[HSE06+D3(BJ)] CuS2C2O6F6 (P-1), -1.5% uniaxial strain along [010], other dimensions held: calculated band gap = 3.83 eV
[HSE06 hybrid DFT] CoNi intermetallic (Pmma, orthorhombic), at 5 GPa: calculated band gap = 0.00 eV
[DFT (PBEsol)] RbMgCuTe₂ (rubidium magnesium copper telluride) (I4̄m2, tetragonal), +3% uniaxial strain along [110] (remark: doubtful): hole mass (harmonic mean over directions) = 0.514 m_e
[r2SCAN+rVV10] ordered Sn₀.₁₂₅Ge₀.₂₅Si₀.₆₂₅ (Pmm2, orthorhombic): volume = 22.3 Å³/atom
[PET-OMAD-S (machine-learned potential)] Sc₄PdAg₃ intermetallic (P4/mmm, tetragonal): shear modulus (Hill average) = 33.68 GPa, Young's modulus (Hill average) = 89.98 GPa, elastic constant C11 = 117.8 GPa, elastic constant C12 = 78.90 GPa, elastic constant C13 = 78.75 GPa, elastic constant C33 = 114.4 GPa
[DFT (PBEsol)] MnFe₁₄Co intermetallic (Cmmm, orthorhombic), +1% uniaxial strain along [100]: volume = 10.9 Å³/atom
[HSE12s] TaPd₆Sb (tantalum palladium antimonide) (P4/mmm, tetragonal): density of states within about 0.2 eV of the Fermi level = 0.485 states/eV per atom, shear modulus (Hill average) = 51.57 GPa, Young's modulus (Hill average) = 141.3 GPa, elastic constant C11 = 251.5 GPa, elastic constant C12 = 158.6 GPa, elastic constant C13 = 144.2 GPa
[HSEsol] Cr₂Ga₂Se₅ (chromium gallium selenide) (P3̄m1, trigonal): calculated band gap = 0.00 eV
[r2SCAN meta-GGA] Ag₂CdS₂SeSnTe (Cm, monoclinic), +1.2% uniaxial strain along [010]: energy relative to the unstrained cell = 0.494 meV/atom, uniaxial stress, positive in tension = 0.505 GPa
[HSE06 hybrid DFT] Li3BiSe4 (Cmmm) (remark: doubtful: it includes the strain energy of another functional's geometry): formation energy = -0.69 eV/atom
[r2SCAN meta-GGA] open-framework elemental silicon (Si24) (Cmcm, orthorhombic), +1.6% uniaxial strain along [001]: mean electron effective mass = 0.29 m_e; vs measured: unstrained Si (phase not stated): electron mass = 0.19 m_e (lowest value of the anisotropic mass)
[EV93] Cd₆S₅Te (R3, rhombohedral), +0.5% uniaxial strain along [1-100]: calculated band gap = 1.57 eV
[RPA@r2SCAN] Nb₂Sn intermetallic (P6₃/mmc, hexagonal) (remark: doubtful: it includes the strain energy of another functional's geometry): formation energy = -0.11 eV/atom
[GFN1-xTB (tight binding)] hexagonal-diamond germanium (P6₃/mmc, hexagonal): volume = 24.4 Å³/atom; vs measured: Ge (Fd-3m): volume = 22.63 Å³/atom (298 K, diffraction)
[LDA+U] tin(IV) oxide (P6₃/mmc, hexagonal): mean electron effective mass = 0.23 m_e; vs measured: SnO2 (P42/mnm): electron mass = 0.3 m_e (density-of-states)
[r2SCAN+rVV10] ordered Ta₀.₅Nb₀.₅S₂ (P2/m, monoclinic): density of states within about 0.2 eV of the Fermi level = 0.536 states/eV per atom